Computed values

YIrSi (space group Pnma, #62), (010)-oriented surface, d$_{slab}$ = 6.3 Å / PBEsol / surface formation energy: 1.95 J/m2
ordered In$_{0.5}$Al$_{1.5}$O$_{3}$ (space group Cm, #8) / r2SCAN / avg. distance from Al to its 6 NNs: 2.003 Å
Hf$_{2}$TiTe$_{6}$ (space group P$\bar{3}$m1, #164) / r2SCAN+D3(BJ) / density of states N(E) averaged over approximately E$_{F}$ ± 0.4 eV: 0.314 states/eV per atom
Sr$_{2}$TeBr$_{2}$ (space group P$\bar{3}$m1, #164), (11$\bar{2}$0)-oriented surface, d$_{slab}$ = 9.5 Å / HSE06 / ionization potential (IP): 5.59 eV
AsP (space group P2$_{1}$/m, #11), ultrathin sheet, number of layers: 3 / HSE06+D3(BJ) / theoretical energy gap: 1.20 eV [experimental value: bulk P0.5As0.5 (alloy, Cmce): band gap 0.26 eV (absorption edge from polarised infrared reflection)]
CsGaCl$_{3}$ (space group P$\bar{1}$, #2) / r2SCAN-L / conduction-band effective mass: 1.03 m0
SbAsTe$_{3}$ (space group Pnma, #62), Si-for-As substitution, 1 of 8 replaced / HSE06+D3(BJ) / theoretical occupied-unoccupied gap: 0.000 eV
Cu$_{2}$ZnSiSe$_{4}$ (space group Pmn2$_{1}$, #31), Au-for-Cu substitution, 1 of 8 replaced / HSE06 / substitutional energy: 0.93 eV
Sc$_{4}$PdGa$_{3}$ (space group Pmm2, #25), neutral C at an interstitial site, 32-atom supercell, referenced to the pure elements / r2SCAN / E$_{form}$: -0.18 eV
CuGa$_{2}$AsTe$_{2}$ (space group F222, #22) / PET-OMAD-S+D3(BJ) (machine-learned potential) / Voigt–Reuss–Hill shear modulus: 28.37 GPa / Young's modulus E in the Hill approximation: 74.03 GPa / isotropic Poisson ratio (VRH): 0.305 / speed of sound (longitudinal, polycrystalline): 4.103 km/s / polycrystalline shear wave velocity: 2.174 km/s / θ$_{D}$^el: 248.8 K
δ-PtBi$_{2}$, (001)-oriented surface, d$_{slab}$ = 10.4 Å / HSE06 (remark: doubtful: it includes the strain energy of another functional's geometry) / surface formation energy: 0.82 J/m2
SrRhAs (space group P2$_{1}$3, #198) / LDA (remark: doubtful: it includes the strain energy of another functional's geometry) / heat of formation: -0.88 eV atom⁻¹
Li$_{4}$Sr$_{2}$AsPH$_{2}$ (space group Amm2, #38) / PBEsol / ρ: 3.173 g cm⁻³ / mean nearest-neighbour distance: 2.206 Å / a-axis length: 7.160 Å / b-axis length: 4.149 Å / cell parameter along the c axis: 10.96 Å / avg. distance from As to its 6 NNs: 2.566 Å
IrAl$_{3}$ (space group P6$_{3}$/mmc, #194), Pb-for-Al substitution (3-fold site), dopant: Pb, 16.7% / HISS / density of states N(E) averaged over approximately E$_{F}$ ± 0.4 eV: 0.238 states/eV per atom
Bi2O2S (space group Pnnm), (100) surface, 7.6 Å film / r2SCAN+rVV10 / ionization potential (IP): 5.10 eV
Ag$_{3}$In$_{4}$Sn (space group P3m1, #156), Pb-for-Sn substitution, 1 of 4 replaced / PBEsol+D3 (remark: doubtful: the cells may differ in a second way, such as a distortion that only some of them made, so their differences needn't come from the stated change) / density of states N(E) averaged over approximately E$_{F}$ ± 0.4 eV: 0.384 states/eV per atom
Ag4Au4Sn (space group Imm2) / r2SCAN / avg. distance from Ag to its 12 NNs: 2.942 Å
rutile-type PdF2 (space group P42/mnm), (001) surface, 5.2 Å film / r2SCAN / mean nearest-neighbour distance: 1.967 Å / distance between the top and bottom atomic planes of the slab: 3.391 Å / min. internuclear distance: 1.950 Å
MoPt$_{4}$ (space group I4/mmm, #139), (110)-oriented surface, d$_{slab}$ = 7.7 Å / PET-OMAD-S (machine-learned potential) / surface formation energy: 2.33 J/m2
CoPt$_{6}$Sn (space group P4/mmm, #123), neutral Pt on the Co site, 32-atom supercell, referenced to the pure elements / PBEsol / E$_{form}$: 0.49 eV
MnCo$_{4}$Ni$_{2}$ (space group Cm, #8) / r2SCAN (remark: doubtful) / cell volume per atom: 11.2 Å³/atom
BaRhIrSn2 (space group P4/nmm), Ag substituting for Rh, 25% Ag / PBEsol / density of states N(E) averaged over approximately E$_{F}$ ± 0.4 eV: 0.673 states/eV per atom
KRuO$_{3}$ (space group P2$_{1}$/c, #14) / r2SCAN / cell volume per atom: 19.2 Å³/atom
cubic La$_{2}$O$_{3}$, neutral vacant La site (site 2 of 2), 40-atom supercell, La-rich conditions / r2SCAN / E$_{form}$: 14.05 eV